First-principles data

Formula & Symmetry & Functional & Heat of formation [eV atom⁻¹] & measured \\
\hline
Li2La2Ge3 & Cmcm & r2SCAN+rVV10 & -0.82 & - \\
AuBr2Cl & I4/mcm & r2SCAN+rVV10 & -0.23 & - \\
Mg2InB3 & R-3m & r2SCAN meta-GGA & -0.14 & - \\
Ba2ScSbO6 & Fm-3m & HSE06 hybrid DFT & -2.77 & - \\
RbCdZrF7 & Cmcm & r2SCAN meta-GGA & -3.44 & - \\
CsCu4S3 & P4/mmm & r2SCAN meta-GGA & -0.53 & - \\
NaAl2 & Imma & r2SCAN meta-GGA & 0.08 & - \\
Be2AlB2 & P-3m1 & r2SCAN meta-GGA & 0.34 & - \\
SrCdF4 & P4/mmm & r2SCAN meta-GGA & -3.34 & - \\
NaScS2 & I4_1/amd & r2SCAN meta-GGA & -1.93 & - \\
Rb2(N3)Cl & C2/m & r2SCAN+rVV10 & -0.89 & - \\
RbAgF6 & R-3 & r2SCAN meta-GGA & -1.52 & - \\
KBaSeCl & R3m & vdW-DF-cx & -2.04 & - \\
ZnGeClF3 & Pnma & r2SCAN+D4 & -2.08 & - \\
RuBi4I2 & I4/m & r2SCAN+rVV10 & -0.22 & - \\
Cs2CO3 & P21/c & r2SCAN meta-GGA & -1.88 & formation enthalpy -1139.7 kJ/mol (298 K) \\
Pt3Al & Pm-3m & r2SCAN+rVV10 & -0.71 & Pt3Al (P4/mbm): formation enthalpy -280 kJ/mol (quoted from the de Boer 1988 and Pretorius 1991 compilations) \\
KLaSnSe3 & Pnma & HSE06 hybrid DFT & -1.49 & - \\
SnB2O3F2 & P31m & r2SCAN+rVV10 & -2.57 & - \\
KNa2Ni2N2 & Cmmm & r2SCAN+rVV10 & -0.16 & - \\
Na3Pb2La3Se8 & C222 & r2SCAN meta-GGA & -1.68 & - \\
HfZr2Al & P4/mmm & DFT (PBE) & -0.28 & - \\
PbC4O4 & C2/m & r2SCAN meta-GGA & -0.66 & - \\
Ca7Mg6Si14 & P6/mmm & r2SCAN meta-GGA & -0.34 & - \\